Calculated properties

When W3Mo4 (space group R3m, #160) (+1.5% [0001] uniaxial strain) is calculated with r2SCAN, the density of states within about 0.2 eV of the Fermi level is 0.480 states/eV per atom. We ran GFN1-xTB (tight binding) on BP (boron monophosphide) (space group P63/mmc, #194) and found that its elastic constant C44 is 2.50 GPa and its Poisson's ratio (Hill average) is 0.282. Measurements on BP (F-43m) find a Poisson's ratio of 0.15 (polycrystal, derived from nanoindentation modulus and X-ray bulk modulus).